Al2In5Sb7 (space group Imm2); r2SCAN meta-GGA; cell length a 4.564 Å; unit-cell edge length b 31.90 Å; lattice parameter c 6.430 Å
Sr2LaSbO6 (space group P21/c); r2SCAN meta-GGA; cell length a 5.907 Å; unit-cell edge length b 6.055 Å; lattice parameter c 10.27 Å
CoGaTi2 (space group P4/mmm), Ni atom occupying a Co lattice site (Ni_Co), 1 in 8; DFT (PBEsol); cell length a 2.761 Å; lattice parameter c 7.286 Å; average of the 12 shortest interatomic distances from the doping site 2.625 Å; ΔV_atom/V_atom 0.080 %
alpha-quartz GeO2 (space group P3121); HSE06 hybrid DFT; cell length a 5.065 Å; lattice parameter c 5.700 Å; vs experiment: a = 4.97, c = 5.65 Å (low-quartz structure, hexagonal)
HCoO2 (space group R-3m); r2SCAN meta-GGA; cell length a 2.848 Å; lattice parameter c 12.92 Å; ρ 5.049 g cm⁻³; average nearest-neighbor distance 1.374 Å; shortest interatomic distance d_min 1.199 Å; vs experiment: a = 2.849, c = 13.13 Å (heterogenite), density = 4.6 g/cm³
CoIrLa6 (space group P-1); DFT (PBEsol); cell length a 6.759 Å; unit-cell edge length b 6.760 Å; lattice parameter c 7.597 Å; ρ 6.972 g cm⁻³; average nearest-neighbor distance 2.747 Å; Co–neighbour distance averaged over the 6 closest atoms 2.736 Å
Rh3Sn4 (space group C2/m); r2SCAN meta-GGA; cell length a 12.88 Å; unit-cell edge length b 4.083 Å; lattice parameter c 5.381 Å; ρ 9.306 g cm⁻³; average nearest-neighbor distance 2.663 Å; conventional unit cell angle β 98.81 deg
Cd4SSe3 (space group P3m1), Ag atom occupying a Cd lattice site (Ag_Cd) (site 3 of 8), 1 in 24; r2SCAN meta-GGA; cell length a 4.281 Å; lattice parameter c 28.09 Å; average of the 4 shortest interatomic distances from the doping site 2.612 Å; ΔV_atom/V_atom -0.391 %
Cl2F2PdRb2 (space group Cmmm); HSE06 hybrid DFT; cell length a 8.421 Å; unit-cell edge length b 10.70 Å; lattice parameter c 4.028 Å
N8NbTi7 (space group R-3m); r2SCAN meta-GGA; cell length a 3.003 Å; lattice parameter c 59.23 Å
CHgN2 (space group P21/c); rVV10; cell length a 5.533 Å; unit-cell edge length b 7.097 Å; lattice parameter c 6.875 Å; conventional unit cell angle β 111.1 deg; vs experiment: a = 5.552 Å (diffraction by Liu et al., on the paper's own axes)
InGa7N8 (space group Pm), Al substituting for Ga (site 2 of 7), 1 in 14; r2SCAN meta-GGA; cell length a 5.587 Å; unit-cell edge length b 3.218 Å; lattice parameter c 10.50 Å; average of the 4 shortest interatomic distances from the doping site 1.910 Å; ΔV_atom/V_atom -0.527 %
Cl2Ni (space group P63mc); r2SCAN+rVV10; cell length a 3.450 Å; lattice parameter c 11.44 Å; ρ 3.651 g cm⁻³; average nearest-neighbor distance 2.389 Å; avg. interlayer spacing 5.719 Å; vs experiment: Cl2Ni (hexagonal, R-3m): density = 3.55 g/cm³ (298 K)
Al4LaPd2Si (space group P4/nmm), Ga atom occupying a Si lattice site (Ga_Si), 1 in 4; r2SCAN meta-GGA; cell length a 5.984 Å; lattice parameter c 8.313 Å; average of the 5 shortest interatomic distances from the doping site 2.635 Å; ΔV_atom/V_atom 0.528 %
Hf2Se3Te (space group C2/m), I atom occupying a Te lattice site (I_Te), 1 in 4; r2SCAN+D3(BJ); cell length a 26.62 Å; unit-cell edge length b 3.789 Å; lattice parameter c 6.566 Å; average of the 3 shortest interatomic distances from the doping site 2.948 Å; ΔV_atom/V_atom -0.219 %
Mn4TiV5 (space group P4/mmm); r2SCAN meta-GGA; cell length a 2.872 Å; lattice parameter c 14.87 Å; ρ 7.074 g cm⁻³; average nearest-neighbor distance 2.490 Å; shortest interatomic distance d_min 2.452 Å
BaPPt2 (space group Fddd); r2SCAN meta-GGA; cell length a 7.423 Å; unit-cell edge length b 7.425 Å; lattice parameter c 15.19 Å; ρ 8.861 g cm⁻³; average nearest-neighbor distance 2.605 Å; P–neighbour distance averaged over the 4 closest atoms 2.308 Å
B4Ti3 (space group C2/m), Au atom occupying a Ti lattice site (Au_Ti) (7-fold site), 1 in 15; r2SCAN meta-GGA; cell length a 4.455 Å; unit-cell edge length b 13.73 Å; lattice parameter c 3.035 Å; average of the 7 shortest interatomic distances from the doping site 2.450 Å; ΔV_atom/V_atom 0.261 %
IrSn2 (space group Fm-3m), vanadium atom occupying a Sn lattice site, 1 in 16; r2SCAN meta-GGA; cell length a 6.329 Å; average of the 4 shortest interatomic distances from the doping site 2.583 Å; ΔV_atom/V_atom -1.536 %
Ge5Se5SnTe (space group P3m1); r2SCAN meta-GGA; cell length a 4.009 Å; lattice parameter c 21.73 Å
Ca2Ir3O8 (space group R-3m), Na atom occupying a Ca lattice site (Na_Ca), 1 in 4; r2SCAN meta-GGA; cell length a 6.259 Å; lattice parameter c 15.08 Å; average of the 6 shortest interatomic distances from the doping site 2.400 Å; ΔV_atom/V_atom -0.402 %
MgAg2SnSe4 (space group I-42m), In substituting for Sn, 1 in 4; r2SCAN meta-GGA; cell length a 5.929 Å; lattice parameter c 12.44 Å; average of the 4 shortest interatomic distances from the doping site 2.595 Å; ΔV_atom/V_atom -0.320 %
NbB2 (space group P-3m1), Si substituting for Nb, 1 in 18; r2SCAN meta-GGA; cell length a 3.096 Å; lattice parameter c 3.338 Å; average of the 12 shortest interatomic distances from the doping site 2.409 Å; ΔV_atom/V_atom 0.011 %
Fe3Al2Si3 (space group P-1); r2SCAN meta-GGA; cell length a 4.561 Å; unit-cell edge length b 6.270 Å; lattice parameter c 7.393 Å; vs experiment: a = 4.651, b = 6.326, c = 7.499 Å (X-ray diffraction, on the paper's own axes)